Q: What does r²SCAN ΔSCF on r²SCAN+rVV10 geometries give for a Cl atom (in Cl5Si2; bonded to Si, and to Al of the surface; Cl-Si 2.39 Å, Cl-surface Al 2.39 Å) of reacted Si2Cl6 (split into Cl5Si2 (on Al and O) and Cl (on Al)) on clean α-Al2O3(0001) (coverage 0.73 per nm²) (remark: its lab check passed, but had no case like this; other products may be lower)?
A: The Cl 2p3/2 binding energy (referenced to the vacuum level of the adsorbate-free surface, calibrated to one measured line) is 203.79 eV.

Task: estimate the r2SCAN meta-GGA result for an O atom (bonded to 2 In and 2 Zn; 2.97 Å from the defect) at an O vacancy holding one H (charge +1; as H on metal; the missing O was bonded to 1 In and 2 Zn; nearest metals Zn at 1.8 Å, In at 2.2 Å, Zn at 2.3 Å, In at 2.8 Å and Ga at 3.1 Å) in amorphous InGaZnO4 (cooled at 270 K/ps) (remark: such values missed their lab check; a learned potential made the glass; includes a lasting rearrangement of the glass).
Answer: ¹⁷O quadrupolar coupling constant C_Q 1.89 MHz and electric-field-gradient (EFG) asymmetry η 0.80

Task: estimate the HSE06//r²SCAN+rVV10 result for the removal of one surface atom as H2O(g) on hydroxylated rutile SnO2(110), with 4.7 terminal OH and 4.7 bridging OH per nm², after adsorbing 0.8 HF per nm² (1.29 nm² cell) (remark: not checked against measurements; an upper bound; sensitive to the slab's thickness).
Answer: energy cost of removal at the easiest site found, with any ligands abstracted from the surface 0.54 eV

Task: estimate the rev-vdW-DF2 result for adsorbed SiBr(CH3)2 on Mo(110) (remark: this method missed its lab check; some starts fell apart, so it may be short-lived).
Answer: formation energy relative to CH4(g), SiH4(g), HBr(g) and H2(g) -0.16 eV

Q: What does optB88-vdW//rev-vdW-DF2 give for the elementary step Al(N(CH3)2)3Cl* → Al(N(CH3)2)2Cl* + N(CH3)2* over the Al-terminated (110) surface of Al3Ta (remark: the same calculation in rev-vdW-DF2 missed its lab check; the barrier may be too low, as DFT didn't follow the whole path)?
A: The activation energy from the adsorbed reactant is 0.34 eV.

Q: What does DFT (PBEsol) give for diffusion of interstitial chromium in ferroelectric orthorhombic hafnium dioxide (path: the lowest for long-range travel along one line, charge +3) (remark: the supercell may bias an open shell's anisotropy; not checked against measurements)?
A: The lowest principal component of the activation elastic dipole tensor, transition state minus the orientation average of the ground state (positive if the crystal expands) is -14.2 eV, the intermediate principal value of the saddle-point elastic dipole tensor relative to the orientation-averaged ground state (positive = expansive) is -9.9 eV and the ΔP_max, largest principal elastic dipole of the transition state after subtracting the orientation-averaged ground-state dipole (positive for dilatation of the crystal) is 10.6 eV.

Task: estimate the PBEsol on HSE06 geometries result for Mn on Si's site in β-Si3N4 in P63/m (charge -1, spin 2, about Cs symmetry, nucleus: N with 2 Si at 1.69 to 1.70 Å and 1 Mn at 1.85 Å, 1.85 Å from the atom with the most spin).
Answer: isotropic hyperfine parameter A_iso of ¹⁴N -3.12 MHz, ¹⁴N anisotropic hyperfine constant b (A∥ = a + 2b) -0.81 MHz, ¹⁴N nuclear quadrupole coupling constant -2.03 MHz and N↑ − N↓ in the atom's Voronoi cell 0.041 electrons

Task: estimate the B2GP-PLYP-D3(BJ)//ωB97X-D3(BJ) result for the gas-phase dissociation SnH3Me → SnH3 + CH3 (remark: not checked against measurements).
Answer: bond dissociation energy D_0 2.88 eV

Q: What does r²SCAN-D4//PBE0-D3(BJ) give for the gas-phase reaction ZrCl3(OiPr) → ZrHCl3 + Me2CO (remark: not checked against measurements)?
A: The ΔH(298 K) of reaction is 260.5 kJ/mol.

Q: What does harmonic transition-state theory on optB88-vdW//rev-vdW-DF2 give for the dissociation of SiClN(C(CH3)(NCH3))(CH3)* into SiN(C(CH3)(NCH3))(CH3)* and Cl* on Co/Si-terminated CoSi(100) (remark: the same calculation in rev-vdW-DF2 missed its lab check on barriers)?
A: The log10(kf/s⁻¹) at 200 °C is 10.5, the log10(kf/s⁻¹) at 300 °C is 11.0, the log10(kf/s⁻¹) at 400 °C is 11.3 and the log10(k_rev/s⁻¹) at 300 °C, per site at unit coverages is 13.1.

Task: estimate the HSE06 hybrid DFT result for O on C's site next to interstitial F in 4H-SiC in P63mc (in its lowest form at each charge) (remark: not checked against measurements).
Answer: lowest eigenvalue of the elastic dipole tensor in charge state 0 (positive for lattice expansion) 7.4 eV, middle principal value of the elastic dipole tensor Pij at q = 0 (positive = expands the crystal) 15.5 eV and maximum eigenvalue of the elastic dipole tensor Pij for q = 0 (positive = expansive) 23.6 eV

Task: estimate the r²SCAN+rVV10//rev-vdW-DF2 result for the dissociation of adsorbed CH3CH(CH3)CH2CH(CH3)CH3 into adsorbed CH3CH(CH3)CH2C(CH3)CH3 and H on Ru(10-15) (remark: not checked against measurements).
Answer: ΔE_rxn (species adsorbed separately) -0.24 eV

Task: estimate the optB88-vdW//rev-vdW-DF2 result for the reaction cyclo[CH(SiI2)CHCHCHCH]* → (Cp)* + SiI2* on Si-terminated Mo3Si(110) (remark: not checked against measurements).
Answer: ΔE_rxn (species adsorbed separately) 0.19 eV

Task: estimate the r²SCAN-D4//ωB97X-D3(BJ) result for the EI fragmentation MoO(NH2)2 + e⁻ → [NH2]⁺ + MoO(NH2) + 2e⁻ (gas phase) (remark: not checked against measurements; a ground state's spin is unsure).
Answer: Eth (thermochemical, 0 K) 14.50 eV

Task: estimate the rev-vdW-DF2 result for Ir on Pt's site beside a vacancy of Se in free-standing monolayer 1T-PtSe2 (remark: depends on the cell's size; a lower bound, as the guest's own compounds aren't counted; not checked against measurements).
Answer: E_f (q = 0, Pt-rich, μ_Ir = μ(fcc Ir)) 2.06 eV and E_f (q = 0, Se-rich, μ_Ir = μ(fcc Ir)) 1.62 eV

Task: estimate the HSE06 hybrid DFT result for palladium replacing magnesium in periclase (magnesia) (in its lowest form at each charge) (remark: not checked against measurements).
Answer: relaxation volume ΔV_rel of the 0 charge state 5.5 Å³

Task: estimate the r²SCAN+rVV10 result for polar o-Hf0.5Zr0.5O2 co-doped on the cation sublattice with Gd (3.12%) and Ta (3.12%) (stress-free, one quasi-random Hf15Zr15GdTaO64 cell).
Answer: ρ 8.341 g/cc and effective polar optical phonon frequency 306 1/cm

Q: What does HSE06 on r²SCAN geometries give for an O atom (bonded to 4 In at 2.10 to 2.16 Å) in amorphous In-Ga oxide (In:Ga = 1:1) (defect-free, quenched sample 1) (remark: such values missed their lab check; a learned potential made the glass; the sign means little, as η is near 1)?
A: The ¹⁷O quadrupolar coupling constant C_Q is 1.48 MHz.

Q: What does DFT (PBEsol) give for Li2AuGa in F-43m, cubic?
A: The unit-cell edge length a is 6.1395 Å.
As measured, Li2AuGa (F-43m) has a = 6.188 Å.

Task: estimate the rev-vdW-DF2 result for PF2 adsorbed at the (011) face of IrSi with Si termination (axis convention b < a < c) (remark: this method missed its lab check).
Answer: ΔE_form with HF, PH3 and H2 gases as the energy reference -2.25 eV

Task: estimate the r2SCAN meta-GGA result for an In atom (bonded to 6 O; 3.61 Å from the defect) at interstitial H (charge +1; as a hydroxyl; nearest metals Ga at 2.3 Å, Zn at 2.4 Å, Ga at 2.8 Å, In at 3.1 Å and Zn at 3.2 Å) in amorphous InGaZnO_x (In/Ga/Zn molar ratio 4/2/3) (remark: not checked against measurements; a learned potential made the glass; without the cell's charged background, about 0.2 eV higher per unit of positive charge; with the core hole its sign may differ).
Answer: initial-state chemical shift of the In 1s binding energy from its mean in the defect-free film -0.17 eV and ΔEB(In 1s, initial state) with respect to the same site in the defect-free cell 0.06 eV

Task: estimate the ωB97M-V/C-PCM//B3LYP-D4 result for the aqueous cleavage of the Si-Si bond of SiF3-SiH3 (a cluster model of silicon) by OH⁻ (3 further explicit waters, etchant at 1 mol/L, associative path) (remark: this method missed its lab check).
Answer: Gibbs energy ΔG of the post-reactive complex relative to the reactants at infinite separation (25 °C) -188.7 kJ/mol

Q: What does rev-vdW-DF2//r²SCAN+rVV10 give for the reaction HfCp(NMe2)3 → C11H22HfN3* + H* (by C-H scission; HfCp(NMe2)3 = (cyclopentadienyl)tris(dimethylamido)hafnium) at a full inhibitor layer of methanethiol (bound by MeSH → CH3S* + ½ H2; 8.1 per nm²), less one molecule per cell, on W(110) (clean surface) (1.48 nm² cell) (remark: not checked against measurements; a product has no bond to the surface, and might desorb; the reference layer relaxed to a lower form)?
A: The reaction energy to the adsorbed products, relative to the separated reactants is 0.64 eV.

Q: What does RPBE//rev-vdW-DF2 give for SiIN(CH3)2/t-WSi2(112) (Si-terminated) (remark: the same calculation in rev-vdW-DF2 missed its lab check; some starts fell apart, so it may be short-lived)?
A: The formation energy against CH4(g), NH3(g), SiH4(g), HI(g) and H2(g) is 1.11 eV.